Computed values

compound	space group	case	theory	remark	result	measured
Zn₅Cu	P4/mmm	-	hybrid DFT (HSE06)	-	density of states within about 0.2 eV of the Fermi energy 0.255 states/eV per atom	-
InNbF₈	Amm2	-	HSE06+D3	-	theoretical band gap 6.04 eV	-
Zn3AsCl3	Pm	-	PET-OMAD-S (machine-learned potential)	-	formation energy per atom -0.77 eV per atom	-
Cs₃TaO₄	Imm2	-	LAK	doubtful	direction-averaged hole mass mh (harmonic mean) 4.460 mₑ	-
cubic ScPb2TaO6	Fm-3m	-	AM05	doubtful	direction-averaged hole mass mh (harmonic mean) 0.724 mₑ	-
NiO	R-3m	+1.5% uniaxial strain along [1-100]	DFT (PBEsol)	doubtful	average electron effective mass 0.91 mₑ	-
InAl3SbAs3	P1	-	DFT (r2SCAN)	-	lattice parameter a 7.233 Å; b-axis length 8.347 Å; cell length c 8.347 Å; D_calc 4.374 g cm⁻³; average nearest-neighbor distance 2.504 Å	-
monoclinic ZrO₂	P2₁/c	+4.5% shear strain between [010] and [100]	GW (G0W0@r²SCAN)	-	theoretical band gap 5.31 eV	unstrained ZrO2 (P21/c): band gap 5.5 eV
C₂Cl₄N₃P	Cmcm	+1% biaxial strain in the (001) plane, other dimensions held	rev-vdW-DF2	-	direction-averaged hole mass mh (harmonic mean) 1.778 mₑ; elastic strain energy 0.386 meV per atom; average in-plane stress (tensile positive) 0.335 GPa	-
B11 TiAu	P4/nmm	-2% biaxial strain in the (001) plane	DFT (r2SCAN)	-	out-of-plane strain ε⊥ for the (001) orientation 2.800 %	-
ScB₄N₅	I4̄	-	DFT (PBEsol)	-	Debye temperature from elastic constants 1086 K	-
CdScPS	R3m	-	SCAN	-	direction-averaged hole mass mh (harmonic mean) 1.791 mₑ	-